DFT results

At the DD-r2SCANH with spin-orbit coupling level, Mg2CaTeO6 [R3] shows a calculated band-gap energy of 6.44 eV.
According to HSEsol, Al2HgTe4 [I-42m] has a calculated smallest valence-to-conduction band separation at the same k-point of 2.05 eV, a density of 5.81 g/cc and an energy relative to competing phases of 12 meV/atom. Experiment gives Al2HgTe4 (phase not stated) a density of 5.81 g/cm³ (structure assignment uncertain).
According to r2SCAN+U, V2F5 [C2/c] has a V/N of 12.1 A^3/atom.
At the r2SCAN meta-GGA level, Ga3Sc [Pmmn] shows a density of 6.09 g/cc, an energy relative to competing phases of 100 meV/atom, a cohesive energy of the solid of 3.55 eV/atom and an electronic density of states at the Fermi level N(EF) of 0.38 per eV per atom.
At the r2SCAN+U level, Fe3NdSr2O9 [P-3c1] shows a formation energy from the elements of -2.43 eV/atom.
According to DFT (PBEsol), Ni2LaH7 [Amm2] has a V/N of 7.5 A^3/atom.
At the HSE06 hybrid DFT level, NbAg3O4 [P2/c] shows a calculated band-gap energy of 1.80 eV.
At the r2SCAN meta-GGA level, CaNa5SiP [P-6m2] shows a total magnetic moment per atom of 0.00 Bohr magnetons per atom.
At the DFT (PBEsol) level, Li2SiS3 [Cc] shows a calculated band-gap energy of 3.10 eV.
According to HSE06+D3, Hg3Tl2Se3S [P-1] has a calculated smallest valence-to-conduction band separation at the same k-point of 1.95 eV, a density of 9.05 g/cc and an energy relative to competing phases of 1 meV/atom.
According to r2SCAN+rVV10, Fe4SrCsAs4 [P4/mmm] has a total magnetic moment per atom of 0.00 Bohr magnetons per atom.
According to r2SCAN+U, LiV2F6 [R3] has a maximum atomic magnetic moment μ_max of 2.15 μ_B, a Js of 0.55 T and a FM stabilisation energy against the most favourable competing order of 3 meV per magnetic atom.
According to r2SCAN meta-GGA, Ga2EuSe4 [Cccm] (remark: the magnetic order is undecided) has a maximum atomic magnetic moment μ_max of 6.92 μ_B, a Js of 0.00 T and a FM stabilisation energy against the most favourable competing order of 0.0 meV per magnetic atom.
At the r2SCAN meta-GGA level, CuKF6 [R-3] shows a density of 3.36 g/cc and a cohesive energy of the solid of 2.88 eV/atom.
According to HSE06 hybrid DFT, Cs2HgPdF6 [Fm-3m] has a maximum atomic magnetic moment μ_max of 1.44 μ_B, a Js of 0.00 T and a FM stabilisation energy against the most favourable competing order of -23 meV per magnetic atom.
At the r2SCAN meta-GGA level, Ba3ThSnS7 [P63] shows a density of 4.27 g/cc, an energy relative to competing phases of 79 meV/atom and a cohesive energy of the solid of 4.91 eV/atom.
According to r2SCAN+rVV10, CdHgSe2 [C2/c] has a density of 7.51 g/cc, an energy relative to competing phases of 23 meV/atom and a cohesive energy of the solid of 2.34 eV/atom.
According to r2SCAN+D4, CNSeI [P21] has a total magnetic moment per atom of 0.00 Bohr magnetons per atom.
According to DFT (PBE), Zn2Sc2(CN2)5 [C2/m] has a calculated band-gap energy of 2.47 eV.
At the HSE06 hybrid DFT level, GaCoLiH5 [P21/m] shows a calculated smallest valence-to-conduction band separation at the same k-point of 1.64 eV.
According to r2SCAN meta-GGA, FeLaSi [P4/nmm] has a V/N of 20.7 A^3/atom.
At the HSE06 hybrid DFT level, CeLi2Se3 [Cmmm] shows a calculated smallest valence-to-conduction band separation at the same k-point of 1.65 eV.
At the r2SCAN meta-GGA level, copper iron selenide [P-42m] shows a calculated band-gap energy of 0.45 eV.
According to r2SCAN+U fit to orders, BiMnO3 [C2/c] has a magnon band width W_mag (fit to spin configurations) of 106 meV, a Curie–Weiss temperature ΘCW from exchange parameters fitted to magnetic orderings of 405 K and a Dsw (energy-mapping method) of 103 meV Å². Experimentally, BiMnO3 (phase not stated) has a Curie-Weiss temperature of 126 K.
According to r2SCAN+U, FeTiTaO6 [P42nm] has a total magnetic moment per atom of 0.00 Bohr magnetons per atom.
According to r2SCAN meta-GGA, molybdenum trifluoride [I4/mmm] has a calculated band-gap energy of 2.41 eV.
At the DD-r2SCANH level, Si3O7H2 [C2/c] shows a minimum direct energy gap less the fundamental gap with the dielectric-dependent hybrid DD-r²SCANH of 0.02 eV.
According to r2SCAN+rVV10, SnMn4Te2 [I4/mmm] has a density of 5.49 g/cc and a cohesive energy of the solid of 3.47 eV/atom.
According to r2SCAN meta-GGA, filled skutterudite Ir4BaAs12 has a density of 9.28 g/cc, an energy relative to competing phases of 71 meV/atom, a cohesive energy of the solid of 4.36 eV/atom and an electronic density of states at the Fermi level N(EF) of 0.56 per eV per atom.
According to r2SCAN meta-GGA, Au2BaGe2 [P4/nmm] has a formation energy from the elements of -0.53 eV/atom.
At the r2SCAN+rVV10 level, VInI3 [R-3] (remark: the magnetic order is undecided) shows a maximum atomic magnetic moment μ_max of 2.66 μ_B, a Js of 0.19 T and a FM stabilisation energy against the most favourable competing order of -0.2 meV per magnetic atom.
At the DFT (PBE) level, TmPt [Pm-3m] shows a formation energy from the elements of -1.26 eV/atom. When TmPt (Pnma) is measured, the formation enthalpy is -242 kJ/mol (powder, direct synthesis calorimetry).